Simulation summary

TaZrS4 (space group P2/m), sheet, 2 layers by PBE → near-Fermi-level density of states (DOS, window half-width ≈ 0.2 eV) 0.369 states/eV per atom
W₂MoS₆, neutral Mo_W (site 1 of 2) in a sheet, supercell size: 27 atoms, reference: pure elements by MACE-MPA-0 (machine-learned potential) → formation energy -0.12 eV
TiNbInC (space group P6̄m2, hexagonal), Ag_In (next to 6 In and 6 Nb), 1 out of 8 by PBEsol → lattice parameter a 3.111 Å, cell parameter along the c axis 14.27 Å, average bond length at the dopant site (12 nearest neighbors) 3.057 Å, change in average atomic volume -0.187 %
In₃AsSb₂ (space group Cm, monoclinic), +2.25% biaxial strain in the (001) plane by PBEsol → lattice parameter a 7.725 Å, lattice constant b 13.84 Å, cell parameter along the c axis 4.615 Å
La₂Pd₂Cd (space group P4/mbm, tetragonal), neutral Pdᵢ, simulation box of 30 atoms by optB86b-vdW → near-Fermi-level density of states (DOS, window half-width ≈ 0.4 eV) 0.603 states/eV per atom
AlBNP (space group P6̄m2, hexagonal), neutral V_B, biaxial ε∥ = +1.5%, (0001) plane in the ordered lattice's basis, cell size 48 atoms by PBE+D3(BJ) (remark: doubtful: the moment doesn't fit the electron count, so bands are partly filled on this k-mesh) → calculated widest DOS gap near the Fermi level EF 0.559 eV, calculated energy gap between occupied and unoccupied states 0.000 eV
IrCu₂Al₃ (space group C2/m, monoclinic), Cd_Al (14-fold site), 1 out of 12 by LDA → near-Fermi-level density of states (DOS, window half-width ≈ 0.4 eV) 0.239 states/eV per atom
Cu₃Sn (space group P6₃/mmc, hexagonal) by r2SCAN+D3(BJ) (remark: doubtful: it includes the strain energy of another functional's geometry) → E_f 0.02 eV/atom; vs lab value: Cu3Sn (ε): formation enthalpy = -30 kJ/mol
MgZn₂S₃ (space group P3m1, trigonal), (112̄0) facet, film thickness 7.7 Å by PW91 (remark: doubtful: it includes the strain energy of another functional's geometry) → E_surf 0.45 J m-2
ZnSiO₃ (space group C2/m, monoclinic) by MACE-MPA-0 (machine-learned potential) (remark: without LO-TO splitting) → highest optical phonon frequency at Γ 868 cm^-1
NbW₂Mo (space group Pmmm, orthorhombic), Ta_Nb, x_Ta = 12.5% by PBEsol → near-Fermi-level density of states (DOS, window half-width ≈ 0.4 eV) 0.464 states/eV per atom
Mo₃ReS₈ (space group Pm, monoclinic) by PBE+D3(BJ) (remark: doubtful) → near-Fermi-level density of states (DOS, window half-width ≈ 0.4 eV) 0.343 states/eV per atom
InGa₄P₅ (space group R3m, rhombohedral), (112̄0) facet, film thickness 3.9 Å by PBEsol → mean nearest-neighbor separation 2.307 Å, film thickness t from the outermost nuclear positions 2.750 Å, closest atom–atom distance 2.281 Å
Mo2SeS3, sheet by LDA (remark: doubtful) → ionisation energy 5.79 eV
B2 LuAu (space group Pm3̄m, cubic), (1 1 0) facet, film thickness 20.0 Å by PBE → E_surf 1.04 J m-2
IrPtSi2 (space group P21/m), neutral Pt-on-Ir antisite, 32-atom cell, from the pure elements by PW91 (remark: doubtful: it includes the strain energy of another functional's geometry) → formation energy 0.25 eV
MnNiP (space group Pnma), (010) surface, 3.4 Å film by LDA → E_surf 2.37 J m-2
TaNbP₄ (space group Cm, monoclinic), (0 1 0) facet, film thickness 8.1 Å by PBEsol → E_surf 2.13 J m-2
CaFCl (space group P3m1) by LDA (VWN) → calculated bandgap 4.46 eV
hexagonal ZnS, (112̄0) facet, film thickness 7.6 Å by HSE06@PBE → calculated min. direct gap 3.932 eV; vs lab value: bulk ZnS (2H, P63mc): band gap = 3.91 eV (2 K, gap at Gamma)
GaAlP2 (space group P3m1), Mg substituting for Al (site 2 of 3), 1 in 9 by MACE-MPA-0 (machine-learned potential) → substitution energy 0.39 eV
YSc₃Si₆N₈O₆ (space group Cm, monoclinic) by MACE-MPA-0 (machine-learned potential) → V/N 11.6 Å³ per atom
Al₂TeSe, neutral V_Te in a sheet, simulation box of 36 atoms by PBEsol (remark: doubtful) → electron affinity (EA) 4.23 eV
Mg2La (space group I41/amd) by PBE → V/N 28.2 Å³ per atom; vs lab value: Mg2La (Fd-3m): volume = 28.49 Å³/atom (295 K, diffraction)
GaSb, (110) film, ~11 Å thick, outermost Sb replaced by Bi by HSE06@PBE → ionisation energy 4.37 eV
SiGe₇ (space group P4̄3m, cubic) by CHGNet 0.3.0 (machine-learned potential) → V/N 23.4 Å³ per atom
Ta₄SeS (space group P4mm, tetragonal), sheet, 1 ML by PBE (remark: doubtful) → E_vac − EF 3.62 eV
cubic BAs, (1 1 0) facet, film thickness 15.3 Å by PBEsol → calculated bandgap 0.23 eV; vs lab value: BAs (cubic, F-43m): band gap = 2.1 eV (single crystal, (110) face, approximate, interior of cleaved surface, p-type, possible tip-induced band bending, scanning tunnelling spectroscopy)
CsKBr₂, (11-20) film, with a thickness of about 7 Å by PBEsol → ionisation energy 5.43 eV
Hf₃N₂O₃ (space group Cmcm, orthorhombic) by PBE (remark: doubtful: it includes the strain energy of another functional's geometry) → E_f -2.82 eV/atom
ScAl₃O₆ (space group Cm, monoclinic), neutral V_O (next to 1 Al and 2 Sc), supercell size: 30 atoms, reference: pure elements by MACE-MPA-0 (machine-learned potential) → formation energy 7.22 eV
CaAlBSnO₆ (space group R3, rhombohedral) by PBEsol → orientationally averaged electronic relative permittivity εr,∞ 3.438, n_avg (long-wavelength limit, mean over directions) 1.854, birefringence (ne − no) -0.150